Calculations on Ni4Cu5In3 [P3m1] with r²SCAN yield a volume of 13.2 A^3/atom. With r²SCAN, we obtain for YHf2Al4 [I4/mmm] (under biaxial strain of +0.8% in the (001) plane) a volume of 20.3 A^3/atom. With r²SCAN, we obtain for Ce3GeN [Pm-3m] (remark: doubtful) a volume of 22.8 A^3/atom. Calculations on LuIn2 [P6/mmm] with HSE yield a volume of 24.5 A^3/atom. Calculations on In6GaN7 [R3] (-2.4% [1-100] uniaxial strain) with GFN1-xTB (tight binding) yield a volume of 16.5 A^3/atom. With HSE, we obtain for Cr4Mn2CAs [P-3m1] a volume of 11.1 A^3/atom. With r²SCAN+rVV10, we obtain for WVSTe3 [P3m1] a volume of 23.8 A^3/atom. Calculations on BaMgAg2Al [I-4m2] (+1% [110] uniaxial strain) with r²SCAN yield a volume of 25.0 A^3/atom. Calculations on ilmenite-type ZnTiO3 [R-3] (R-3 order with 25% unlike pairs) with HSE yield a volume of 10.4 A^3/atom. Calculations on Ba2SrHf3O9 [Cmmm] with vdW-DF-C09 yield a volume of 14.3 A^3/atom. With r²SCAN, we obtain for LuAgMo2O8 [P-3m1] (10 GPa) a volume of 14.4 A^3/atom. Calculations on LiYbTe2 [P4/mmm] with r²SCAN yield a volume of 27.5 A^3/atom. Calculations on PbH3Br [Cmc21] with PET-OMat-S+D3(BJ) (machine-learned potential) yield a volume of 18.8 A^3/atom. With r²SCAN, we obtain for BAlN2 [Pca21] (under biaxial strain of -3% in the (001) plane) a volume of 7.6 A^3/atom. Calculations on C6H8N8S8 [C2/m] (at 3 GPa) with rVV10 yield a volume of 12.1 A^3/atom. With PET-OMat-S (machine-learned potential), we obtain for In2Ga3Al3N8 [P3m1] a volume of 12.3 A^3/atom. With GGA-PBEsol, we obtain for Mn2B2Ge [Cmmm] a volume of 9.1 A^3/atom. Calculations on Zr5TiGa2C2 [Amm2] with r²SCAN+SOC yield a volume of 17.3 A^3/atom. Calculations on BeZn3Se4 [P-43m] (+1.5% uniaxial strain along [001]) with PET-MAD-S 1.6 (machine-learned potential) yield a volume of 21.3 A^3/atom. Calculations on Pb2TeSe [P4/mmm] with AM05 yield a volume of 28.8 A^3/atom. With HSE06+D3, we obtain for Y2H2BrI3 [P-3m1] (P-3m1 ordering, 5% unlike pairs) a volume of 25.9 A^3/atom. With PET-OMAD-S (machine-learned potential), we obtain for indium tantalate [Cmcm] (under biaxial strain of -2.4% in the (001) plane) a volume of 14.3 A^3/atom. In experiments on unstrained InTaO4 (P2/c), the volume is 11.98 Å³/atom (diffraction). Calculations on Ni9ZnBi2 [P4/mmm] with r²SCAN yield a volume of 12.7 A^3/atom. Calculations on Cu2ZnGaTe4 [I-4] (+0.5% [100] uniaxial strain) with r²SCAN yield a volume of 27.0 A^3/atom.